DFT results

AlCuPtTi (F-43m, cubic) / DFT (r2SCAN) (remark: doubtful) / intrinsic resistivity at 300 K: 133.1 μΩ-cm
Ba3HfSn2O9 (P-3m1) / DFT (PBEsol) / static dielectric constant ε0: 24.0
PbRbSbBr6 (P312, trigonal) / DFT (r2SCAN) / Γ-point frequency of the computational cell's topmost phonon branch: 156.8 cm⁻¹
GaInS3 (Cmc21, orthorhombic) / DFT (LDA) / lowest Γ-point phonon frequency excluding acoustic modes (imaginary reported as negative): 42.71 cm⁻¹
InAgRb2I4 (P2/m, monoclinic) / SCAN+rVV10 / harmonic average of the effective mass of holes over crystal directions: 0.990 m_0
silicon carbide (P3m1, trigonal), +3% biaxial strain in the (11-20) plane, other dimensions held / hybrid DFT (HSE06) / mean nearest-neighbour distance: 1.907 Å / shortest C–neighbor distance in the first coordination shell: 1.906 Å / distance from carbon to the furthest atom in its first coordination sphere: 1.942 Å
Ti3C2 (R-3c, rhombohedral), on the lattice of Mo3C2 / DFT (PBEsol) / basal-plane resistivity due to electron-phonon scattering at room temperature: 38.26 μΩ-cm / c-axis resistivity due to electron-phonon scattering at room temperature: 78.38 μΩ-cm / dimensionless electron–phonon coupling λel-ph: 0.390 / electronic mean free path at room temperature: 3.724 nm
famatinite Cu3SbS4 (I-42m), +2% uniaxial strain along [100] / DFT (PBEsol) / cell volume per atom: 19.0 Å³ per atom [experiment: unstrained Cu3SbS4 (I-42m): volume = 19.55 Å³/atom (diffraction)]
InV6Sb (Pm-3, cubic) / SOGGA11 / formation energy: -0.09 eV per atom
BiSbTe2I2 (Pm, monoclinic) / rVV10 / bulk modulus B: 24 GPa
In2Ag2La (Fmmm, orthorhombic) / DFT (PBEsol) / lattice constant a: 6.593 Å / unit cell dimension b: 6.581 Å / lattice parameter c: 11.02 Å / ρ_calc: 8.121 g/cm3 / mean nearest-neighbour distance: 2.883 Å / average bond length from In to its 5 closest atoms: 2.715 Å
GaTiSi (Cmcm, orthorhombic), +1.6% uniaxial strain along [010] / DFT (r2SCAN) / cell volume per atom: 15.1 Å³ per atom